DFT results

MgCdSn2O6 [R3] was studied in PBE+D3, where its theoretical width of the largest electronic gap close to EF equals 1.792 eV and its theoretical energy separation between the highest filled and lowest empty states equals 1.792 eV.

Within DFT-PBEsol, the Co-Ni-Cu compound Co5NiCu2 [P2/m, no. 10] is found to have an average DOS within approximately ±0.4 eV of the Fermi level of 0.989 states/eV per atom, a spin polarization near EF of -66.58 %, a largest local magnetic moment (spin contribution) of 1.719 μB and a ΔH_mix relative to Ni3Cu (R-3m) and Co3Cu (R-3m) of 11.11 meV atom⁻¹.

Within DFT-PBE, the (11-20) surface of SiGe [P3m1] (7.8 Å film, hydrogen-capped) is found to have an ionization potential (IP) of 4.6 eV.

Within DFT-PBE, a (11-20)-oriented surface of Be3CdS2Te2 [R3m, no. 160] (3.9 Å thick film) is found to have a CBM depth below vacuum of 3.3 eV.

Within DFT-PBE, a (11-20)-oriented surface of GeSi2 [P3m1, no. 156] (H-passivated thin film, t = 7.9 Å) is found to have a CBM depth below vacuum of 3.4 eV.

Within DFT (LDA), the (001) surface of monoclinic HfO2 [P21/c] (10.4 Å film) (remark: doubtful: it includes the strain energy of another functional's geometry) is found to have a γ_surf of 2.0 J/m2.

Within DFT-PBEsol, a (100)-oriented surface of lanthanum nickel silicide (LaNi2Si2) [I4/mmm, no. 139] (6.1 Å thick film) is found to have a work function Φ of 3.8 eV.

Within DFT (LDA), a (100)-oriented surface of Co-Ni-Cu compound Co3NiCu2 [C2/m, no. 12] (4.1 Å thick film) is found to have a γ_surf of 2.7 J/m2.

Within DFT-r2SCAN, Nb_W (site 1 of 2) in tungsten titanium oxide (WTiO4) [Cm, no. 8] (25% Nb-doped) (remark: doubtful: the cell isn't fully relaxed) is found to have an average DOS within approximately ±0.4 eV of the Fermi level of 0.211 states/eV per atom.

In2PAs [P3m1, no. 156] was studied in optB88-vdW, where its ΔHf equals -0.2 eV atom⁻¹.

the Fe-Ni compound Fe2Ni [I4/mmm, no. 139] ((001) biaxial strain, ε∥ = -2%) was studied in PW91, where its average DOS within approximately ±0.4 eV of the Fermi level equals 0.899 states/eV per atom, its spin polarization near EF equals -10.08 % and its largest local magnetic moment (spin contribution) equals 2.420 μB.

The (0001) surface of rhombohedral Bi [R-3m] (11.6 Å film) was studied in DFT-PBEsol, where its γ_surf equals 0.3 J/m2. In the lab, Bi (phase not stated) shows a mean surface energy of 0.521 J/m² (512 K, in vacuum or argon).

Within AM05, Ta_Hf in Ba-Hf-Al compound BaHfAl4 [F-43m, no. 216] (1/4 substitution) is found to have an average DOS within approximately ±0.4 eV of the Fermi level of 0.594 states/eV per atom.

Within PBE0@PBE, Sb_S in sulfur (S) [P3121, no. 152] (1/27 substitution) (remark: doubtful) is found to have a theoretical width of the largest electronic gap close to EF of 2.326 eV. When undoped S (Fddd) is measured, the band gap is 2.65 eV (298 K).

The (001) surface of Ir2Co3 [Immm] (6.5 Å film) was studied in DFT (LDA), where its average DOS within approximately ±0.2 eV of the Fermi level equals 1.805 states/eV per atom, its spin polarization near EF equals -9.30 % and its largest local magnetic moment (spin contribution) equals 1.569 μB.

AgInTe2 [P-4m2] was studied in DFT-PBE, where its elastic tensor component C44 equals 18.17 GPa, its polycrystalline Poisson's ratio ν (Hill average) equals 0.347, its longitudinal wave speed cL in a polycrystal equals 3.127 km s⁻¹, its transverse acoustic velocity vT in polycrystalline form equals 1.512 km s⁻¹ and its Debye temperature from elastic constants equals 154.1 K. In the lab, AgInTe2 (chalcopyrite, I-42d) shows a Debye temperature of 156 K (calorimetric, 0 K value, low-temperature specific heat). In the lab, AgInTe2 (diamond-like, I-42d) shows a longitudinal speed of sound of 3.159 km/s (ceramic, ultrasonic resonance interference) and a transverse speed of sound of 1.516 km/s (ceramic, ultrasonic resonance interference).

A (100)-oriented surface of HgGeSe2 [Pmn21, no. 31] (3.9 Å thick film) was studied in DFT-HSE06 (remark: doubtful), where its theoretical electronic band gap equals 0.8 eV.

Ge2Bi2Se5 [P-3m1, no. 164] was studied in DFT (LDA), where its electron effective mass m* equals 0.14 m₀.

As substituting for S (site 2 of 2) in Pb4S3Se [R-3m] (1 in 12) was studied in revPBE (remark: doubtful: it includes the strain energy of another functional's geometry), where its ΔE_sub equals 1.6 eV.

Within DFT-PBEsol, tantalum niobium phosphide (TaNbP4) [Cm, no. 8] (remark: doubtful) is found to have a shear modulus (VRH average) of 117.8 GPa, a VRH-averaged elastic modulus E of 287.6 GPa, a polycrystalline Poisson's ratio ν (Hill average) of 0.221, a longitudinal wave speed cL in a polycrystal of 6.825 km s⁻¹, a transverse acoustic velocity vT in polycrystalline form of 4.084 km s⁻¹ and a Debye temperature from elastic constants of 538.6 K.

A (11-20)-oriented surface of alumina (Al2O3) [R3m, no. 160] (7.5 Å thick film) was studied in SCAN, where its theoretical lowest direct band-gap energy E_dir equals 4.048 eV. In experiments on bulk Al2O3 (corundum, R-3c), the band gap is 9.1 eV (300 K, normal-incidence specular reflectance).

Within PBE+D3(BJ), an atomically thin sheet of MgSbSe3 [R-3, no. 148] (2L) is found to have an energy of cleavage of 0.4 J/m2.

Within DFT-HSE06, a (110)-oriented surface of cubic zinc selenide (12.0 Å thick film) is found to have a CBM depth below vacuum of 3.4 eV. Experiment gives it an electron affinity of 4.12 eV ((110) face, photoemission ionisation energy minus band gap).

Within DFT-PBEsol, the (110) surface of Ac [Fm-3m] (5.9 Å film) (remark: doubtful) is found to have an average DOS within approximately ±0.2 eV of the Fermi level of 1.949 states/eV per atom.

Within PBEsol+D3(BJ), Pb substituting for Al in α-LiAlO2 [R-3m] (under +1% of biaxial strain in the (0001) plane ({111} on the underlying cubic axes), 1 in 13) (remark: doubtful: it includes the strain energy of another functional's geometry) is found to have a ΔE_sub of 8.9 eV.

Within DFT-PBE, titanium molybdenum cobalt silicide (TiMo5Co4Si6) [Amm2, no. 38] is found to have an average nearest-neighbor distance around Mo (CN = 15) of 2.864 Å.

Nb substituting for Hf in a sheet of HfNCl (1 in 8) was studied in DFT-PBE (remark: doubtful), where its ⟨d⟩ from the doped site to its 4 NNs equals 2.041 Å.

Va_Co^× in lithium cobalt fluoride (LiCoF4) [P21/c, no. 14] (periodic cell with 36 atoms) was studied in DFT-PBE (remark: not the ground state; doubtful), where its theoretical energy separation between the highest filled and lowest empty states equals 0.000 eV.

Within DFT-PBEsol, a (11-20)-oriented surface of InGaNSb [P3m1, no. 156] (3.9 Å thick film) is found to have a mean nearest-neighbor separation of 2.084 Å, a slab thickness between the outermost nuclei of 3.249 Å and a minimum distance between any two atoms of 1.838 Å.

H_i^× in calcite-type gallium borate (40-atom supercell, referenced to the pure elements) was studied in DFT-PBE (remark: doubtful: it includes the strain energy of another functional's geometry), where its ΔEf equals 3.3 eV.

Within DFT (LDA), magnesium nickel sulfide (MgNi4S6) [R-3, no. 148] (remark: doubtful: it includes the strain energy of another functional's geometry) is found to have a ΔHf of -0.6 eV atom⁻¹.

Within rev-vdW-DF2, a sheet of MoSeTe [P3m1] (4 layers) (remark: doubtful) is found to have an ionization potential (IP) of 5.7 eV.